Computed values

Compound; Space group; Case; Functional; Remark; Result; lab value
Lu2(CN2)3; P6/mmm; -; r2SCAN; -; "G 22 GPa; Young's modulus 62 GPa"; -
IrSi2; C2/m; -; PBEsol; -; magnetization M 0.00 μB/atom; -
Li2Ni2(SO4)3; C2/c; -; r2SCAN+U; -; bulk modulus K 74 GPa; -
Y2NiAl8; P4/mmm; -; r2SCAN; -; formation energy per atom -0.47 eV atom⁻¹; -
DyTm3O6; R3; -; r2SCAN; -; volume per atom 13.9 Å³ per atom; -
Zn7Be24GeTe32; Cm; -; r2SCANh; -; magnetization M 0.00 μB/atom; -
LiMgCuAl; Cm; -; r2SCAN; -; volume per atom 15.7 Å³ per atom; -
LuCu3O6; C2/m; -; r2SCAN; -; optical dielectric constant calculated with r2SCAN 13.73; -
NbMoN3; Cmcm; (102) surface; PBEsol; -; γ_surf 1.17 J/m^2; -
Zn2Al2Te5; C2; -; r2SCAN+rVV10; -; magnetization M 0.00 μB/atom; -
Fe2MnGa; P21/m; -; r2SCAN; -; magnetization M 2.08 μB/atom; -
SiTeS; Cc; -; DD-RSH-CAM with spin-orbit coupling; -; calculated energy gap 2.70 eV; -
Cd; P63/mmc; -; r2SCAN+rVV10; -; volume per atom 21.3 Å³ per atom; -
PbCdBr4(010); P2/c; -; r2SCAN+rVV10; -; γ_surf 0.28 J/m^2; -
Mg9Zn2As4Te5; R-3m; -; r2SCAN+rVV10; -; "density ρ 4.68 g/cm3; decomposition energy (negative if stable) 16 meV per atom; crystal binding energy relative to isolated atoms 3.02 eV atom⁻¹"; -
Y5Rh2Bi; I4/mcm; -; r2SCAN; the magnetic order is undecided; magnetization M 0.05 μB/atom; -
Mn2Be6Si; P-3m1; -; r2SCAN; -; "G 165 GPa; Young's modulus 353 GPa"; -
Zr3Os2Cd2; I4/mmm; -; PBEsol; -; bulk modulus K 130 GPa; -
CaFeSb2; P4/nmm; -; r2SCAN; -; "maximum atomic magnetic moment μ_max 2.99 μ_B; saturation magnetisation μ_0M_s 0.00 T; magnitude of the spin polarisation of the Fermi-level density of states 0.00 %; energy gain of the FM state over the most stable alternative spin configuration -250.3 meV per magnetic atom"; -
layered perovskite Sr2VO4(001); -; -; r2SCAN; on (001), O next to Sr, H to O; r2SCAN dissociative adsorption energy of H2O (adjacent fragments) -1.26 eV; -
zinc-blende CuCl; -; -; r2SCAN; -; volume per atom 19.2 Å³ per atom; volume 19.90 Å³/atom (diffraction)
L12 HfAl3(221); Pm-3m; -; r2SCAN; -; work function Φ 4.21 eV; -
Sm2Ti2O7; Fd-3m; -; r2SCAN; -; bulk modulus K 202 GPa; bulk modulus 185.4 GPa (pyrochlore, single crystal, single-crystal high-pressure XRD)
InRe3N6; P31; -; HSE06; -; "calculated E_g (direct) 1.10 eV; bandgap calculated with spin–orbit coupling (SOC) 1.01 eV"; -